{"formula": "γ-germanium nitride", "sg": "Fd-3m, No. 227", "case": "structure relaxed at the r²SCAN level", "xc": "G0W0 from HSE06", "calculated band gap [eV]": 3.91}
{"formula": "eulytine (bismuth orthosilicate)", "xc": "LAK", "calculated band gap [eV]": 4.56, "measured": "optical gap = 4.35 eV (single crystal, transmission cut-off wavelength)"}
{"formula": "LaVI5O16", "sg": "P2_1/c, No. 14", "case": "structure relaxed at the r²SCAN level", "xc": "r2SCAN0", "calculated band gap [eV]": 4.86}
{"formula": "sodium indate (NaInO2)", "sg": "R-3m, No. 166", "xc": "HSEsol", "calculated band gap [eV]": 3.65, "measured": "band gap = 3.9 eV (powder)"}
{"formula": "cubic silicon diarsenide", "case": "structure relaxed at the r²SCAN level", "xc": "HSE06 with spin-orbit coupling", "calculated band gap [eV]": 0.00}
{"formula": "zircon-type yttrium arsenate", "xc": "HSE06", "calculated band gap [eV]": 6.28}
{"formula": "alpha-SnSe", "sg": "Pnma", "case": "on the r2SCAN+rVV10 structure", "xc": "DD-RSH-CAM with spin-orbit coupling", "calculated band gap [eV]": 0.94, "measured": "band gap = 0.96 eV (orthorhombic alpha-SnSe, single crystal, 300 K)"}
{"formula": "barium gadolinium niobate double perovskite", "sg": "I4/m, No. 87", "xc": "RPBE", "calculated band gap [eV]": 2.98}
{"formula": "magnesium thiogallate (MgGa2S4)", "sg": "C2/c, No. 15", "xc": "HSE06+D3", "calculated band gap [eV]": 3.37}
{"formula": "Ba2BiInS5", "sg": "Cmc2_1, No. 36", "case": "r2SCAN+rVV10 optimized structure", "xc": "G0W0 from r2SCAN, plus r2SCAN's shift by spin-orbit coupling", "calculated band gap [eV]": 2.45, "measured": "optical gap = 1.55 eV (powder, 298 K, diffuse reflectance)"}
{"formula": "rubidium carbonate (Rb2CO3)", "sg": "P2_1/c, No. 14", "xc": "r2SCANh", "calculated band gap [eV]": 5.03}
{"formula": "B2 thallium chloride", "xc": "r2SCANh", "calculated band gap [eV]": 3.02, "measured": "band gap = 3.22 eV (indirect)"}
{"formula": "Ag7AsS6", "sg": "P2_13, No. 198", "case": "structure relaxed at the r²SCAN level", "xc": "B3LYP", "calculated band gap [eV]": 1.81}
{"formula": "LaCuOTe", "sg": "P4/nmm", "xc": "HSEsol", "calculated band gap [eV]": 2.14, "measured": "band gap = 2.31 eV (P4/nmm, 298 K, bulk)"}
{"formula": "rock-salt strontium selenide", "sg": "Fm-3m, No. 225", "case": "r2SCAN+rVV10 optimized structure", "xc": "B3LYP", "calculated band gap [eV]": 3.57, "measured": "band gap = 3.81 eV (NaCl type, single crystal, 2 K, indirect, X conduction band to Γ valence band)"}
{"formula": "Cs2HgSe2", "sg": "Pbam, No. 55", "case": "r2SCAN+rVV10 optimized structure", "xc": "CAM-B3LYP", "calculated band gap [eV]": 5.51, "measured": "optical gap = 2.9 eV (powder, diffuse reflectance onset)"}